When C₂N₃Nb₅ (R3̄m) (-1.2% biaxial strain parallel to (0001)) is calculated with GGA-PBE, the near-Fermi-level density of states (DOS, window half-width ≈ 0.2 eV) is 0.419 states/eV per atom. When BaIn₂ (P4/nmm) (-3% axial strain in the [110] direction) is calculated with GGA-PBEsol, the a-axis lattice constant is 4.859 Å, the cell parameter along the c axis is 8.289 Å, the calculated density is 6.229 g/cm³, the mean NN distance is 3.199 Å, the minimum first-shell distance around In is 3.052 Å and the longest In bond length in the first coordination shell is 3.052 Å. We ran MACE-MPA-0 (machine-learned potential) on rock-salt LiCl (Fm-3m) (+3% biaxial strain in the (110) plane) and found that its atomic volume is 18.1 Å³/atom. In the lab, unstrained LiCl (Fm-3m) shows a volume of 17.00 Å³/atom (diffraction). When Co3Ni3Cd2N2 (P4mm) is calculated with BLYP, the net spin moment is 0.34 μB/atom. We ran GGA-PBE on Si₂W (P6/mmm) and found that its atomic volume is 14.1 Å³/atom. As measured, Si2W (I4/mmm) has a volume of 13.48 Å³/atom (diffraction). We ran GGA-PBEsol on Br₂ClCsSc (P4/mmm) (+2.25% (110) biaxial strain, out-of-plane dimension fixed) and found that its mean NN distance is 2.866 Å, its minimum first-shell distance around Sc is 2.582 Å and its longest Sc bond length in the first coordination shell is 2.711 Å. We ran PBE+D3(BJ) on stannite CuGaS₄Zn₂ (+2% [001] uniaxial strain, lateral dimensions fixed) and found that its orientationally averaged effective hole mass (harmonic average) is 0.442 m_0. When HfSiC2 (P63mc) (+1.5% biaxial strain in the (10-10) plane, other dimensions held) is calculated with PBE+SOC, the calculated smallest direct gap is 1.001 eV. We ran PET-OMat-S (machine-learned potential) on CIn₂S (P3m1) and found that its enthalpy of formation is 0.25 eV atom⁻¹. When Al₂Cu (Fm3̄m) (at the lattice parameters of PtAl₂) is calculated with GGA-PBE, the mean NN distance is 2.574 Å and the avg. NN distance at the Cu site (8 neighbors) is 2.574 Å. When HfTiN2 (P-6m2) is calculated with rSCAN (remark: doubtful), the average Fermi velocity is 4.237 10⁵ m/s. When Al₁₂MoNbTi₂ (Pmmm) (-1% biaxial strain parallel to (100)) is calculated with PET-OMAD-S (machine-learned potential), the atomic volume is 15.2 Å³/atom. We ran GGA-PBE on CdCr₂S₄ thiospinel (spin-polarized, FM) and found that its a-axis lattice constant is 10.30 Å, its calculated density is 4.187 g/cm³ and its mean NN distance is 2.436 Å. Experiment gives CdCr2S4 (spinel, Fd-3m) a density of 4.23 g/cm³ (experimental density). Experiment gives CdCr2S4 (spinel, Fd-3m) a = 10.21 Å. When Au₂PdPt (P2/m) (+0.75% axial strain in the [100] direction) is calculated with PET-MAD-S 1.6 (machine-learned potential), the atomic volume is 16.3 Å³/atom. We ran HSE06@PBE on Li₂NbO₆Ta (R3) (+3% [0001] uniaxial strain, lateral dimensions fixed) and found that its calculated smallest direct gap is 5.439 eV. We ran revPBE on Fe₂Ni₅ (C2/m) (+4.5% biaxial strain parallel to (001)) and found that its net spin moment is 1.22 μB/atom. We ran DFT-LDA on Pt3Ir5Si8 (Cm) and found that its near-Fermi-level density of states (DOS, window half-width ≈ 0.4 eV) is 0.183 states/eV per atom. When Ba₂O₆PbSn (P4/mmm) (-2.25% biaxial strain parallel to (001)) is calculated with GGA-PBEsol, the a-axis lattice constant is 5.825 Å, the cell parameter along the c axis is 4.270 Å, the calculated density is 7.985 g/cm³, the mean NN distance is 2.226 Å, the minimum first-shell distance around Sn is 2.012 Å and the longest Sn bond length in the first coordination shell is 2.135 Å. We ran DFT-LDA on Si₃Sn (R3̄m) (at the lattice parameters of GeSi₃) and found that its lowest zone-centre optic mode frequency (negative when imaginary) is -98.62 cm-1. We ran GGA-PBEsol on AuBiSe4 (P2/m) and found that its atomic volume is 25.2 Å³/atom. We ran HSE06@PBE on Ag₂NbO₆Ta (R3) (+4.5% biaxial strain parallel to (0001)) and found that its calculated Eg is 3.48 eV. When Pb₂SSe (R3̄m) (-1% axial strain in the [11̄00] direction) is calculated with GGA-PBE, the energy difference ΔE with respect to the unstrained lattice is 0.516 meV/atom and the tension-positive uniaxial stress is -0.575 GPa. We ran rVV10 on PtSe₄Zr (P2/m) (remark: doubtful: the gap is so narrow that the bands may be crossed or inverted) and found that its calculated smallest direct gap is 0.546 eV. We ran r2SCAN meta-GGA on Co₆TaW (P4/mmm) (at the lattice parameters of TaWRu₆) and found that its net spin moment is 1.22 μB/atom.